Computed values

NiP<sub>4</sub>O<sub>11</sub> (#14) by r2SCAN+U → bulk modulus K 36 GPa
ZnAlPSe (#29) by r2SCAN+rVV10 → magnetic moment 0.0 Bohr magnetons per atom
YTiB4 (P6/mmm, No. 191) by isotropic Eliashberg theory in r2SCAN → isotropic Eliashberg T<sub>c</sub> 0.0 K
Sr<sub>7</sub>Pb<sub>3</sub>N<sub>2</sub> (001) (#53) by DFT (r2SCAN) → γ<sub>surf</sub> 0.7 J m-2
LaScZn4 (P6/mmm) by DFT (r2SCAN) → magnetic moment 0.0 Bohr magnetons per atom
ZrTi<sub>3</sub>As<sub>4</sub> (#156) by DFT (r2SCAN) → magnetic moment 0.0 Bohr magnetons per atom
GaS (#166) by G0W0 with the Wannier-Mott model (from r2SCAN) (remark: with the binding by the Wannier-Mott model) → lowest G₀W₀-BSE excitation energy at Q = 0 2.87 eV
Si<sub>2</sub>TeSe (#166) by hybrid DFT (HSE06) → calculated electronic band gap 0.0 eV
Sr<sub>2</sub>ScSbO<sub>6</sub> (#14) by hybrid DFT (HSE06) → ΔH<sub>f</sub> -2.8 eV atom⁻¹
chalcopyrite ZnSnAs<sub>2</sub> by DFT (r2SCAN) → cell volume per atom 25 Å^3/atom [expt.: volume 25.04 Å³/atom (diffraction)]
Mg<sub>30</sub>NbVO<sub>32</sub> (#123) by Boltzmann equation in r2SCAN+U (remark: without scattering by spins) → ratio of maximum to minimum directional lattice thermal conductivity at 300 K from the Boltzmann transport equation with r2SCAN+U 1.00, lattice thermal conductivity κ<sub>l</sub> along the lowest-conductivity direction, calculated with r²SCAN+U at 300 K 22 W/m·K, average lattice thermal conductivity at 300 K from the Boltzmann transport equation with r2SCAN+U 22.01 W/m·K
KV<sub>2</sub>I<sub>6</sub> (#162) by DFT (r2SCAN) → ρ 4.20 g/cm3, formation energy ΔE<sub>cp</sub> relative to the most competing phases 20 meV per atom, atomization energy per atom 2.94 eV atom⁻¹, DOS(E<sub>F</sub>) 0.56 per eV per atom